{"formula": "Sr2TiHfO6 (strontium titanium hafnium oxide)", "sg": "Amm2, no. 38", "case": "-1% isotropic strain within the (001) plane", "xc": "GGA-PBE", "unit cell dimension a [Å]": 7.921, "lattice parameter b [Å]": 5.708, "c [Å]": 5.864, "volumetric mass density [g cm⁻³]": 6.234, "average nearest-neighbour interatomic distance [Å]": 2.080, "shortest Sr–neighbor distance in the first coordination shell [Å]": 2.664}
{"formula": "rhombohedral Bi", "sg": "R-3m", "xc": "GGA-PBEsol", "unit cell dimension a [Å]": 4.523, "c [Å]": 11.63, "volumetric mass density [g cm⁻³]": 10.11, "average nearest-neighbour interatomic distance [Å]": 3.079, "shortest Bi–neighbor distance in the first coordination shell [Å]": 3.079, "longest center-to-vertex distance in the Bi coordination polyhedron [Å]": 3.444, "measured": "a = 4.55, c = 11.86 Å (trigonal), density = 9.8 g/cm³ (rhombohedral, 298 K)"}
{"formula": "Au-Sn compound Au5Sn", "sg": "R32, no. 155", "case": "-4.5% axial strain in the [1-100] direction", "xc": "GGA-PBE", "unit cell dimension a [Å]": 5.042, "c [Å]": 14.81, "volumetric mass density [g cm⁻³]": 16.29, "average nearest-neighbour interatomic distance [Å]": 2.847, "shortest Sn–neighbor distance in the first coordination shell [Å]": 2.853, "longest center-to-vertex distance in the Sn coordination polyhedron [Å]": 3.054, "measured": "unstrained Au5Sn (ζ', hcp, R32): density = 17.08 g/cm³; unstrained Au5Sn (R32): a = 5.092, c = 14.333 Å (diffraction)"}
{"formula": "MgZn2O3 (magnesium zinc oxide)", "sg": "Cm, no. 8", "case": "+2.4% axial strain in the [100] direction", "xc": "GGA-PBE", "unit cell dimension a [Å]": 12.22, "lattice parameter b [Å]": 3.277, "c [Å]": 7.691, "volumetric mass density [g cm⁻³]": 4.527, "average nearest-neighbour interatomic distance [Å]": 1.997, "shortest Mg–neighbor distance in the first coordination shell [Å]": 1.980}
{"formula": "Gd2Re3Al2B4 (gadolinium rhenium aluminum boride)", "sg": "C2/c, no. 15", "xc": "PBE+U", "unit cell dimension a [Å]": 7.171, "lattice parameter b [Å]": 11.28, "c [Å]": 7.800, "angle β between the conventional lattice vectors a and c [°]": 92.40}
{"formula": "niobium oxide diiodide", "sg": "C2, no. 5", "xc": "PBE+D3(BJ)", "unit cell dimension a [Å]": 15.15, "lattice parameter b [Å]": 3.892, "c [Å]": 7.511, "volumetric mass density [g cm⁻³]": 5.643, "average nearest-neighbour interatomic distance [Å]": 2.343, "angle β between the conventional lattice vectors a and c [°]": 105.5, "measured": "a = 15.18, b = 3.92, c = 7.52 Å (on the paper's own axes)"}
{"formula": "Mn-Co-Ag-Sn compound MnCoAgSn", "sg": "F-43m, no. 216", "case": "+1.6% axial strain in the [111] direction", "xc": "LDA", "unit cell dimension a [Å]": 6.152, "volumetric mass density [g cm⁻³]": 9.714, "average nearest-neighbour interatomic distance [Å]": 2.642, "shortest Mn–neighbor distance in the first coordination shell [Å]": 2.624, "longest center-to-vertex distance in the Mn coordination polyhedron [Å]": 2.786, "mean transverse normal strain [%]": -0.611}
{"formula": "MgTa2O6", "sg": "P42/mnm", "xc": "GGA-PBEsol", "unit cell dimension a [Å]": 4.728, "c [Å]": 9.181, "volumetric mass density [g cm⁻³]": 7.802, "average nearest-neighbour interatomic distance [Å]": 1.991, "shortest Ta–neighbor distance in the first coordination shell [Å]": 1.975, "longest center-to-vertex distance in the Ta coordination polyhedron [Å]": 1.997, "measured": "a = 4.713, c = 9.187 Å (trirutile)"}
{"formula": "Ag3Cu4Al5", "sg": "Cmm2", "case": "at 10 GPa", "xc": "GGA-PBEsol", "unit cell dimension a [Å]": 4.708, "lattice parameter b [Å]": 8.242, "c [Å]": 8.523, "volumetric mass density [g cm⁻³]": 7.157, "average nearest-neighbour interatomic distance [Å]": 2.465, "shortest Al–neighbor distance in the first coordination shell [Å]": 2.423}
{"formula": "Ti2Co2GeSi", "sg": "P-6, no. 174", "case": "-1.5% axial strain in the [0001] direction", "xc": "r²SCAN", "unit cell dimension a [Å]": 6.075, "c [Å]": 7.339, "volumetric mass density [g cm⁻³]": 6.676, "average nearest-neighbour interatomic distance [Å]": 2.404, "shortest Ti–neighbor distance in the first coordination shell [Å]": 2.549, "longest center-to-vertex distance in the Ti coordination polyhedron [Å]": 3.181}
{"formula": "rock-salt SnSe", "sg": "Fm-3m", "xc": "GGA-PBEsol", "unit cell dimension a [Å]": 5.942, "volumetric mass density [g cm⁻³]": 6.258, "average nearest-neighbour interatomic distance [Å]": 2.971, "measured": "a = 6.02 Å (cF8); SnSe (Pnma): density = 6.18 g/cm³ (theoretical (fully dense) density)"}
{"formula": "ZrNiSi2", "sg": "Pmn21", "case": "-1% biaxial strain in the (010) plane", "xc": "GGA-PBEsol", "unit cell dimension a [Å]": 3.807, "lattice parameter b [Å]": 5.700, "c [Å]": 5.128, "volumetric mass density [g cm⁻³]": 6.151, "average nearest-neighbour interatomic distance [Å]": 2.432, "shortest Ni–neighbor distance in the first coordination shell [Å]": 2.339}
{"formula": "Ga5P2As3", "sg": "Imm2, no. 44", "case": "-1% axial strain in the [010] direction", "xc": "GGA-PBEsol", "unit cell dimension a [Å]": 3.942, "lattice parameter b [Å]": 19.49, "c [Å]": 5.588, "volumetric mass density [g cm⁻³]": 4.914, "average nearest-neighbour interatomic distance [Å]": 2.381, "shortest Ga–neighbor distance in the first coordination shell [Å]": 2.348}
{"formula": "Ti4Si3Ge", "sg": "Pmmm, no. 47", "case": "+2% isotropic strain within the (010) plane", "xc": "GGA-PBEsol", "unit cell dimension a [Å]": 3.701, "lattice parameter b [Å]": 4.100, "c [Å]": 15.48, "volumetric mass density [g cm⁻³]": 4.925, "average nearest-neighbour interatomic distance [Å]": 2.668, "shortest Si–neighbor distance in the first coordination shell [Å]": 2.649}
{"formula": "InGaAlAs3 (indium gallium aluminum arsenide)", "sg": "Cm, no. 8", "case": "+0.5% axial strain in the [001] direction", "xc": "GGA-PBEsol", "unit cell dimension a [Å]": 13.60, "lattice parameter b [Å]": 4.098, "c [Å]": 5.838, "volumetric mass density [g cm⁻³]": 4.928, "average nearest-neighbour interatomic distance [Å]": 2.481, "shortest As–neighbor distance in the first coordination shell [Å]": 2.450}
{"formula": "Hf3Ni2Si3", "sg": "Cmcm", "case": "+1.5% biaxial strain in the (001) plane", "xc": "LDA", "unit cell dimension a [Å]": 3.840, "lattice parameter b [Å]": 9.818, "c [Å]": 12.61, "volumetric mass density [g cm⁻³]": 10.30, "average nearest-neighbour interatomic distance [Å]": 2.432, "shortest Si–neighbor distance in the first coordination shell [Å]": 2.267, "measured": "Hf3Ni2Si3 (Cmcm): a = 3.831, b = 9.862, c = 13.003 Å (diffraction, on the paper's own axes); unstrained Hf3Ni2Si3 (orthorhombic, Cmcm): density = 9.97 g/cm³ (X-ray density, X-ray diffraction)"}